Calculated properties

* In3GaSb4 in R3m: PET-OMAD-S (machine-learned potential) energy of formation -0.07 eV per atom
* trigonal ordered In$_{0.5}$Ga$_{0.5}$Sb in P3m1, No. 156: PET-MAD-S 1.6 (machine-learned potential) volume 32.0 Å³ per atom
* orthorhombic H$_{2}$Mg$_{2}$SiO$_{5}$ in Imm2, No. 44, -1% biaxial strain in the (001) plane: DFT-r2SCAN volume 11.4 Å³ per atom
* tetragonal ordered Al$_{0.5}$Ga$_{0.5}$BP$_{2}$ in P$\bar{4}$2m, No. 111: DFT-PBEsol energy of formation -0.22 eV per atom
* tetragonal Sr$_{2}$ZrSnO$_{6}$ in P4/mcc, No. 124: DFT-r2SCAN (remark: doubtful: it includes the strain energy of another functional's geometry) energy of formation -3.08 eV per atom
* Sc2SeTe2, sheet: DFT-HSE06 ionization potential 5.51 eV
* tetragonal YRu$_{2}$Si$_{2}$ in I4/mmm, No. 139: RPBE theoretical band gap 0.00 eV
* hexagonal ordered W$_{0.5}$Mo$_{0.5}$SSe in P$\bar{6}$m2, No. 187, -3% biaxial strain in the (0001) plane: PBE+D3(BJ) lattice constant a 3.118 Å, lattice constant c 12.55 Å, density 7.889 g/cm³, mean distance to the nearest neighbour 2.452 Å, shortest distance from W to its first shell of neighbours 2.511 Å, longest distance from W to its first shell of neighbours 2.511 Å
* HfZrO4 in P-4m2, -2% uniaxial strain along [001]: PW91 volume 11.2 Å³ per atom
* monoclinic SrC$_{2}$N$_{2}$Se$_{2}$ in C2/c, No. 15, -1.2% uniaxial strain along [001]: PET-MAD-S 1.6 (machine-learned potential) volume 20.6 Å³ per atom
* orthorhombic Ni$_{4}$AuCuSn$_{2}$ in Amm2, No. 38, -0.5% uniaxial strain along [100]: WC theoretical band gap 0.00 eV
* monoclinic Ni$_{6}$Si$_{4}$P in P2$_{1}$/m, No. 11: DFT-PBE largest spin moment on one atom 0.000 μB
* InSbSeTe2, sheet, -0.5% biaxial strain in its plane: DFT-PBE energy relative to the unstrained cell 0.556 meV/atom, mean in-plane stress, positive in tension -0.399 N/m
* Nb2C in P-3m1, +1.5% shear strain between [11-20] and [0001]: DFT-PBE density of states within about 0.2 eV of the Fermi level 0.455 states/eV per atom, energy relative to the unstrained cell 0.469 meV/atom, shear stress 0.683 GPa
* monoclinic ordered Ba$_{0.5}$Sr$_{0.5}$TiO$_{3}$ in Cm, No. 8: AM05 theoretical band gap 2.08 eV [experimental value: Ba0.5Sr0.5TiO3 (alloy, Pm-3m): optical gap 3.2 eV (film, spin-coated at 8000 rpm on Si(100), annealed 850 C, reflectance Tauc plot)]
* CuCrO2 in C2/m, +1% biaxial strain in the (001) plane: DFT-PBEsol mean electron mass 0.87 electron masses
* tetragonal ordered Si$_{0.25}$Ge$_{0.75}$ in P$\bar{4}$m2, No. 115, +3.6% biaxial strain in the (001) plane: DFT-PBEsol strain normal to the (001) plane -3.028 %
* K2Be2AsBi in P-6m2: PET-OMAD-S (machine-learned potential) bulk modulus 33 GPa
* tetragonal CsAg$_{2}$In$_{2}$As$_{3}$ in P$\bar{4}$m2, No. 115, +0.75% biaxial strain in the (001) plane: DFT-PBEsol (remark: without LO-TO splitting) top optical phonon 186 cm⁻¹
* orthorhombic ordered Ge$_{0.5}$Si$_{0.5}$O$_{2}$ in Cmmm, No. 65: DFT (LDA) density 5.401 g/cm³, mean distance to the nearest neighbour 1.797 Å, lattice constant a 6.014 Å, lattice constant b 6.075 Å, lattice constant c 2.773 Å, mean distance from the Ge site to its 6 nearest neighbours 1.867 Å
* rhombohedral LiBiO$_{3}$ in R$\bar{3}$, No. 148: SevenNet-0+D3(BJ) (machine-learned potential) elastic constant C44 14.01 GPa, Poisson's ratio (Hill average) 0.347, longitudinal speed of sound in a polycrystal 3.836 km/s, transverse speed of sound in a polycrystal 1.857 km/s, elastic Debye temperature 267.8 K
* cubic AlF$_{3}$ in Pm$\bar{3}$m, No. 221: PET-MAD-S 1.6 (machine-learned potential) shear modulus (Hill average) 76.85 GPa, Young's modulus (Hill average) 192.4 GPa, elastic constant C11 313.9 GPa, elastic constant C12 36.88 GPa, elastic constant C44 50.68 GPa, Poisson's ratio (Hill average) 0.252
* monoclinic YIn$_{2}$GaN$_{4}$ in Cm, No. 8: PET-MAD-S 1.6+D3(BJ) (machine-learned potential) (remark: without LO-TO splitting) top optical phonon 645 cm⁻¹
* tetragonal Sr$_{2}$NiWO$_{6}$: PBEsol+U (remark: not the ground state) largest spin moment on one atom 1.753 μB [experimental value: ordered moment 1.9 μB (tetragonal B-site ordered double perovskite, for Ni, 1.5 K, neutron powder diffraction)]
* CdZnSSe in P3m1, at 6 GPa: PBE+D3(BJ) (remark: without LO-TO splitting) top optical phonon 314 cm⁻¹
* cubic C in Fd$\bar{3}$m, No. 227: GW (G0W0@PBE) theoretical band gap 5.44 eV [experimental value: band gap 5.5 eV (diamond, 298 K)]
* HgB2TiO6 in R-3: MACE-MPA-0 (machine-learned potential) elastic constant C44 10.19 GPa
* orthorhombic LiC in Immm, No. 71: WC (remark: doubtful: it includes the strain energy of another functional's geometry) energy of formation 0.02 eV per atom [experimental value: formation enthalpy -14.2 kcal/mol for Li2C2 (orthorhombic)]
* monoclinic ordered PtNiSi$_{0.5}$Ge$_{1.5}$ in Pm, No. 6, +2% biaxial strain in the (001) plane: DFT-PBE density of states within about 0.2 eV of the Fermi level 0.318 states/eV per atom
* gamma-TiAl: DFT-PBE density 3.829 g/cm³, mean distance to the nearest neighbour 2.826 Å, lattice constant a 2.826 Å, lattice constant c 4.065 Å, mean distance from the Ti site to its 12 nearest neighbours 2.842 Å [experimental value: TiAl (tetragonal P4/mmm): a = 2.831, c = 4.067 Å (phase in multiphase Ta-doped Ti-Al alloy, XRD Rietveld refinement); TiAl (γ, P4/mmm): density 3.83 g/cm³]
* tetragonal KIn$_{2}$CSb in P4mm, No. 99: MACE-MPA-0 (machine-learned potential) volume 29.3 Å³ per atom
* Zn2SSe in P-4m2, -1.5% uniaxial strain along [100], other dimensions held: HSE06@PBE theoretical smallest direct gap 2.743 eV